First-principles data

BEEF-vdW gives Ba2(PO4)I (P21/c) a volume of 24 Å³ per atom. DFT-r2SCAN predicts that PbBi2Zn2Ge4O14 (C2) has a volume of 14 Å³ per atom. vdW-DF-cx gives Ruddlesden–Popper Cs2SnI2Cl2 a volume of 42 Å³ per atom. r2SCAN+rVV10 predicts that Cd3(OH)6·2H2O (C2/m) has a volume of 9 Å³ per atom. DFT-r2SCAN gives BaLa2Sc2O7 (barium lanthanum scandium oxide) (P42/mnm) a volume of 15 Å³ per atom. r2SCAN+rVV10 predicts that Sn2GeTe2Se (P3m1) has a volume of 29 Å³ per atom. DFT-r2SCAN gives NaTh3As4 (sodium thorium arsenide) (R-3m) a volume of 28 Å³ per atom. DFT-r2SCAN gives TlAlO2 (thallium aluminum oxide) (Pna21) a volume of 15 Å³ per atom. In experiments on TlAlO2 (R-3m), the volume is 14.90 Å³/atom (diffraction). DFT-r2SCAN predicts that In2Ti2O7 (indium titanium oxide) (Fd-3m) has a volume of 11 Å³ per atom. r2SCAN+rVV10 predicts that Ca3LaBi3 intermetallic (R3c) has a volume of 33 Å³ per atom. DFT-PBE gives Sr2LaCu4 intermetallic (R-3m) a volume of 27 Å³ per atom. r2SCAN+rVV10 predicts that ZnNiSb2F16 (P21/c) has a volume of 13 Å³ per atom. DFT-r2SCAN predicts that K5LiSc6Cl12F12 (P21) has a volume of 22 Å³ per atom. DFT-PBE predicts that Mo2GaC MAX phase (P63/mmc) has a volume of 13 Å³ per atom. DFT-r2SCAN gives NiPdGe2 (nickel palladium germanide) (Pmn21) a volume of 15 Å³ per atom. DFT-r2SCAN predicts that LuPt2Si2 (lutetium platinum silicide) (P4/nmm) has a volume of 17 Å³ per atom. Experiment gives LuPt2Si2 (I4/mmm) a volume of 16.67 Å³/atom (diffraction).